Calculated properties

Crystal & Symmetry & Case & Functional & Result & experiment \\
\hline
ScZr3Te4 & No. 164 & - & r2SCAN+rVV10 & E_f -1.1 eV per atom & - \\
BeGeN2 & Pna21 & - & HSE06 & net spin moment 0.0 μB/atom & - \\
RhTe2 & Pa-3 & - & r2SCAN+rVV10 & average volume per atom 23 Å³ per atom & volume 22.27 Å³/atom (diffraction) \\
Se8S & No. 1 & temperature: 600, bands: hse06, carriers: holes, doping: 19 & perturbation theory (r2SCAN) & electronic contribution to the dielectric constant as entered in AMSET 7.5 & - \\